First-principles data

compound & symmetry & system & functional & remark & result & experiment \\
\hline
VKO$_3$ & Pbcm & - & PBE0 & - & lattice constant a 5.295 Å; b 10.817 Å; c-axis lattice parameter 5.677 Å & a = 5.176, b = 10.794, c = 5.68 Å (diffraction, on the paper's own axes) \\
α-LaC$_2$ & - & - & DFT-PBEsol & - & formation energy -0.13 eV atom⁻¹ & formation enthalpy = -17 kcal/mol (298 K) \\
rock salt NaF & - & - & MS2 & - & longitudinal sound velocity 5.80 km/s; S-wave velocity V$_S$ 3.43 km/s; Debye temperature θ$_D$ 489 K & longitudinal speed of sound = 5.666 km/s (isotropic speed), transverse speed of sound = 3.323 km/s (NaCl structure, polycrystal, derived from elastic constants and density, VRH average), Debye temperature = 492 K (NaCl structure, from elastic constants, near 0 K) \\
La$_3$Se$_4$ & I-43d & - & HSEsol & - & net magnetic moment μ 0.00 μB/atom & - \\
V2AlC MAX phase & P63/mmc & on the r2SCAN structure & RPA & - & bulk modulus K 168 GPa & bulk modulus = 201 GPa (MAX phase) \\
M'-type TaYO$_4$ & - & - & DFT-HSE06 & - & calculated lowest direct bandgap 6.14 eV & TaYO4 (C2/c): band gap = 5.0 eV (transmittance) \\
filled skutterudite Ru$_4$CeSb$_{12}$ & - & - & HSEsol & - & spin magnetic moment of Ce 1.04 Bohr magnetons & - \\
ZrSiS & P4/nmm & - & r2SCAN+D4 & - & volume 17.0 Å^3/atom & volume = 16.95 Å³/atom (diffraction) \\
Sr(NO3)2 & Pa-3 & - & vdW-DF3-opt2 & - & shear modulus (isotropic average) 14.0 GPa; Young's modulus (isotropic average) 37.5 GPa; isotropic Poisson ratio ν 0.334; single-crystal elastic constant C11 48.5 GPa; single-crystal elastic constant C12 32.1 GPa; single-crystal elastic constant C13 32.1 GPa & shear modulus = 11.5 GPa (293 K, Hill average of single-crystal elastic constants), Young's modulus = 36 GPa (298 K, Hill average of single-crystal elastic constants), Poisson's ratio = 0.347 (293 K, Hill average of single-crystal elastic constants), C11 = 42.5 GPa (at 293 K), C12 = 29.21 GPa (cubic, single crystal, 293 K) \\
Cr3B4 & Immm & - & PBE+D3 & - & formation energy -0.51 eV atom⁻¹ & formation enthalpy = -281.2 kJ/mol (orthorhombic, 298 K) \\
PtCe & Cmcm & - & PBE+D3 & - & volume 22.7 Å^3/atom & volume = 23.78 Å³/atom (diffraction) \\
LaCuOTe & P4/nmm & - & B3LYP & - & lattice constant a 4.232 Å; c-axis lattice parameter 9.699 Å & a = 4.178 Å (single crystal, 153 K, single-crystal X-ray diffraction) \\
FeBiBa$_2$S$_5$ & Pnma & - & HSE06+D3 & - & Debye temperature θ$_D$ 235 K & - \\
tetragonal zircon VBiO$_4$ & - & - & RPBE & - & bulk modulus K 95 GPa & VBiO4 (C2/c): bulk modulus = 150 GPa \\
MgSrF$_4$ & P2$_1$ & - & PBE0 & - & calculated lowest direct bandgap 9.81 eV & - \\
tetragonal SrC$_2$ & I4/mmm & - & LAK & - & volume 19.4 Å^3/atom & volume = 19.09 Å³/atom (diffraction) \\
CsPbI2Br & Pnma & - & DFT-PBEsol & - & lattice constant a 8.930 Å; c-axis lattice parameter 8.514 Å & - \\
Ta$_2$Rb$_3$AsS$_{11}$ & Cc & - & BEEF-vdW & - & volume 28.7 Å^3/atom & volume = 25.67 Å³/atom (100 K, diffraction) \\
Sn$_2$Rh & I4/mcm & - & BEEF-vdW & - & volume 20.6 Å^3/atom & volume = 19.37 Å³/atom (diffraction) \\
SrMg3SiN4 & I41/a & - & r2SCAN+D3 & - & lattice constant a 11.459 Å; c-axis lattice parameter 13.488 Å & a = 11.495, c = 13.512 Å (293 K, diffraction) \\
CdCu$_2$SiS$_4$ & Pmn2$_1$ & - & vdW-DF2 & - & lattice constant a 7.872 Å; b 6.700 Å; c-axis lattice parameter 6.473 Å & a = 7.6, b = 6.48, c = 6.25 Å (diffraction, on the paper's own axes) \\
AlNb$_2$C MAX phase & P6$_3$/mmc & - & revTPSS & without LO-TO splitting & highest-frequency Γ mode without LO–TO splitting 654 cm⁻¹ & - \\
NaSb & P2$_1$/c & - & BLYP & - & lattice constant a 6.967 Å; b 6.475 Å; c-axis lattice parameter 12.971 Å; crystallographic angle β 117.58 ° & a = 6.8, b = 6.34, c = 12.48 Å (experimental cell quoted from Crystal Structures 1, on the paper's own axes) \\
Ag8SiS6 & Pna21 & - & DFT-PBEsol & it relaxed far from the starting structure & volume 18.9 Å^3/atom & volume = 19.59 Å³/atom (diffraction) \\
Li$_2$WO$_6$Te & P2$_1$/c & - & DFT-HSE06 & - & lattice constant a 5.374 Å; b 13.056 Å; crystallographic angle β 124.88 ° & - \\
B2 AlSc & Pm-3m & - & DFT (LDA) & - & volume 18.1 Å^3/atom & - \\
rock salt CaTe & - & - & DFT-r2SCAN & - & single-crystal elastic constant C33 90.4 GPa; single-crystal elastic constant C44 20.8 GPa; single-crystal elastic constant C66 20.8 GPa & - \\
monoclinic WNiO$_4$ & - & crystal structure from r2SCAN with D4 dispersion & DFT-HSE06 & on the structure from r²SCAN+D4 & electronic part of the relative permittivity (ε$_{el}$) 5.00 & - \\
CoZr$_2$ & I4/mcm & - & BLYP & - & net magnetic moment μ 0.00 μB/atom & - \\
Ti3SiC2 & P63/mmc & - & BEEF-vdW & - & lattice constant a 3.071 Å; c-axis lattice parameter 17.699 Å & a = 3.07, c = 17.67 Å \\
inverse spinel TiFe$_2$O$_4$ & Imma & - & r2SCANh & - & net magnetic moment μ 0.00 μB/atom & TiFe2O4 (spinel, Fd-3m): saturation moment per atom = 0.0514 μB \\
CrCs$_2$O$_4$ & Pnma & - & AM05 & - & lattice constant a 8.511 Å; b 6.332 Å; c-axis lattice parameter 11.332 Å & a = 8.363, b = 6.226, c = 11.135 Å (diffraction, on the paper's own axes) \\